First-principles data

Crystal & Space group & System & experiment & Functional & Remark & Net magnetic moment [μB per atom] \\
\hline
UPTe & I4/mmm & - & saturation moment per atom 0.4567 μB (5 K, spontaneous moment from easy-axis magnetisation) & PBEsol & - & 0.50 \\
HfFe2Pd9 & P4/mmm & biaxial ε_∥ = +1%, (110) plane & - & HSE12s & - & 0.77 \\
MnCu14Al & P4/mmm & - & - & HSE06 & - & 0.29 \\
MnPdSeS3 & Cm & uniaxial [010] strain of +1.6% & - & LDA & - & 0.45 \\
Ti4IrCo & P4/mmm & +1.2% shear strain between [100] and [001] & - & AM05+SOC & doubtful: the run may have ended in a false, metastable or unconverged electronic or spin state & 0.01 \\
LaNd2SnO & P4/mmm & biaxial ε_∥ = +1%, (001) plane & - & LDA+U & - & 1.40 \\
Cs2FeF6 & P-3m1 & alternating spin-up and spin-down (10-11) planes & - & TM & - & 0.00 \\
Fe5Co2Ge & I4/mmm & - & - & PBEsol & - & 1.84 \\
CrPd3 & I4/mmm & biaxial ε_∥ = -2.4%, (001) plane & - & PBEsol+SOC & - & 0.64 \\
BaNiO2 & P3121 & - & - & r²SCAN & - & 0.50 \\
MnCoCl3I & P1 & - & - & LDA & not the ground state & 1.33 \\
GdSH & P4/nmm & at 6 GPa & - & HSE06 & - & 2.34 \\
MnCu4In & F-43m & noncollinear tetrahedral spin configuration & - & LDA & - & 0.00 \\
TiCo4Pt & F-43m & - & - & LDA & - & 0.78 \\
BaMnAs & P4/nmm & at 4.5 GPa & - & LDA & - & 0.60 \\
Fe2CoPt2Ni & P4mm & - & - & r²SCAN & - & 1.61 \\
Sr2Fe2O5 & Pbcm & uniaxial [010] strain of +0.8% & - & HSE06 & - & 1.11 \\
CrFe5Tl2 & I4/mmm & - & - & LDA & - & 1.28 \\
Mn2Ni4PtPd & Pmmm & biaxial ε_∥ = +2.25%, (001) plane & - & MS-PBEl & - & 1.37 \\
MnCN2 & P63/mmc & - & - & r2SCAN+SOC & not the ground state & 1.25 \\
Ba2MnS3 & Pnma & - & - & PBEsol & not the ground state & 0.83 \\
Sr2NiTaO6 & Fm-3m & alternating spin-up and spin-down (001) planes & - & r²SCAN & - & 0.00 \\
CrPt12Zn3 & P4/mmm & biaxial ε_∥ = -1.5%, (001) plane & - & HLE17 & - & 0.25 \\
LaYPt4Ni6 & Immm & alternating spin-up and spin-down (010) planes & - & PBEsol & doubtful & 0.10 \\
LaMn2Ge2N & Cmmm & - & - & HSE06 & - & 0.00 \\
Ti2Co3Mg2 & R3m & - & - & r²SCAN & - & 0.55 \\
fct iron platinum & - & - & net moment 1.7 μB/atom & PBEsol+SOC & - & 1.59 \\
RhCo3Ni2Ga6 & I4/mmm & biaxial ε_∥ = -1.5%, (110) plane & - & HSE06 & - & 0.37 \\
Fe7Pt2Ni5 & P4/mmm & - & - & LDA & - & 1.54 \\
MnCoO4 & P21 & - & - & HSE06+D3(BJ) & - & 0.67 \\
Co5Al4 & I4/mmm & -4.5% biaxial strain parallel to (001), zero out-of-plane strain & - & r²SCAN & - & 0.42 \\
Pr2O2S & P-3m1 & - & - & PBEsol+U+SOC & - & 0.78 \\